Simulation summary

Formula  Space group  Method  Remark  Volume [Å³ per atom]  experimental value
ScCoBN  P4/nmm  PET-OMat-S (machine-learned potential)  -  10  -
Cu2CdSiS3Se  Cm  PET-OMat-S (machine-learned potential)  -  20  -
Mg3CdHg4Se8  C2  DFT-PBEsol  -  25  -
HfWO4  P4/nmm  DFT-r2SCAN  -  10  -
Pt8Ge  I4/mmm  MACE-MPA-0 (machine-learned potential)  -  16  -
gamma-manganese dioxide  C2/m  DFT-PBEsol  not the ground state  10  volume 9.73 Å³/atom (diffraction)
MnVB6  Cm  DFT-PBEsol  -  7  -
Ca2PtAu  P21/m  SevenNet-l3i5 (machine-learned potential)  -  24  -
Nb3Rh  Pm-3n  LAK  -  18  volume 16.73 Å³/atom (diffraction)
Ag2GeS3  Imm2  DFT-PBEsol  -  22  Ag2GeS3 (Cmc21): volume 22.06 Å³/atom (diffraction)
arsenic trisulfide (As2S3)  C2  rev-vdW-DF2  doubtful  24  As2S3 (P21/c): volume 23.14 Å³/atom (diffraction)
YNi2Zn4  P42/mnm  DFT-PBEsol  -  15  -